Computed values

We ran r²SCAN on YFe2B2 (space group I4/mmm) (non-spin-polarized) and found that its formation energy from the elements is -0.27 eV atom⁻¹.

We ran r²SCAN on LiMnGaAs2 (space group P-4m2) and found that its formation energy from the elements is -0.50 eV atom⁻¹.

When CsSn (space group P42/nmc) is calculated with r²SCAN, the formation energy from the elements is -0.41 eV atom⁻¹.

When FeCrO2(OH)2 (space group Pm) is calculated with r²SCAN+rVV10, the formation energy from the elements is -1.69 eV atom⁻¹.

When molybdenum pentoxide (Mo2O5) (space group C2/c) is calculated with r²SCAN+U, the formation energy from the elements is -1.94 eV atom⁻¹.

When V6OsZn (space group Pm-3) is calculated with r²SCAN, the formation energy from the elements is -0.21 eV atom⁻¹.

When Ni2Te (space group R-3m) is calculated with DFT-LDA, the formation energy from the elements is -0.15 eV atom⁻¹.

We ran GGA-PBE on EuPtGa (space group Pnma) and found that its formation energy from the elements is -0.94 eV atom⁻¹.

We ran r²SCAN+rVV10 on MgSO3·5H2O (space group P1) (non-spin-polarized) and found that its formation energy from the elements is -1.31 eV atom⁻¹.

When Na2ZnSn5 (space group C2) is calculated with r²SCAN, the formation energy from the elements is -0.17 eV atom⁻¹.

When NaYOsH6 (space group F-43m) is calculated with r²SCAN, the formation energy from the elements is -0.59 eV atom⁻¹.

We ran r²SCAN+rVV10 on YBi2O4Br (space group P4/mmm) and found that its formation energy from the elements is -2.23 eV atom⁻¹.

We ran GGA-PBE on ZrRe2Si2 (space group I4/mmm) and found that its formation energy from the elements is -0.35 eV atom⁻¹.

We ran r²SCAN+rVV10 on Cs2ThAs2 (space group Ibam) and found that its formation energy from the elements is -0.84 eV atom⁻¹.

When Cu2Fe4S7 (space group C2) is calculated with r²SCAN, the formation energy from the elements is -0.51 eV atom⁻¹.

We ran r²SCAN on antiperovskite Fe3RhN (space group Pm-3m) and found that its formation energy from the elements is -0.14 eV atom⁻¹.

When Mn2O(CN2) (space group P-6m2) is calculated with r²SCAN, the formation energy from the elements is -0.78 eV atom⁻¹.

When MgCuAl2 (space group Cmcm) is calculated with r²SCAN, the formation energy from the elements is -0.19 eV atom⁻¹. Experimentally, MgCuAl2 (Cmcm) has a formation enthalpy of -63.22 kJ/mol.

When TlTa2O4F3 (space group I4/mcm) is calculated with r²SCAN+rVV10, the formation energy from the elements is -2.96 eV atom⁻¹.

When Ag2TeS3 (space group Cc) is calculated with r²SCANh, the formation energy from the elements is -0.11 eV atom⁻¹.

We ran r²SCAN on TiNb4Si3 (space group I4/mcm) and found that its formation energy from the elements is -0.80 eV atom⁻¹.

We ran GGA-PBE on yttrium tantalate (YTaO4) (space group I41/amd) and found that its formation energy from the elements is -3.16 eV atom⁻¹. When YTaO4 (M' monoclinic, P2/c) is measured, the formation enthalpy is -2067 kJ/mol (powder, 298 K, oxide melt solution calorimetry with literature oxide enthalpies).

We ran r²SCAN on lithium fluoride (LiF) (space group P42/mnm) and found that its formation energy from the elements is -3.13 eV atom⁻¹. In the lab, LiF (Fm-3m) shows a formation enthalpy of -144.7 kcal/mol (298 K).

When TlCrCl3 (space group P3121) is calculated with r²SCAN+U, the formation energy from the elements is -1.29 eV atom⁻¹.

When C15 LaOs2 (space group Fd-3m) is calculated with GGA-PBE, the formation energy from the elements is -0.01 eV atom⁻¹.

When CdNiPt2O6 (space group Cmmm) is calculated with r²SCAN, the formation energy from the elements is -0.92 eV atom⁻¹.

When BaPbTi2O6 (space group Pmm2) is calculated with r²SCAN, the formation energy from the elements is -2.97 eV atom⁻¹.

When Lu2Cr2O7 (space group I41/a) is calculated with r²SCAN+U, the formation energy from the elements is -2.92 eV atom⁻¹.

We ran GGA-PBE on La3Pt7Al2 (space group R-3m) and found that its formation energy from the elements is -1.08 eV atom⁻¹.

We ran r²SCAN on EuAuSi (space group I41md) and found that its formation energy from the elements is -0.77 eV atom⁻¹.

When Tl3(CO3)Cl (space group P63/mmc) is calculated with r²SCAN+rVV10, the formation energy from the elements is -1.20 eV atom⁻¹.

We ran r²SCAN on GdPtAu (space group Imm2) and found that its formation energy from the elements is -0.94 eV atom⁻¹.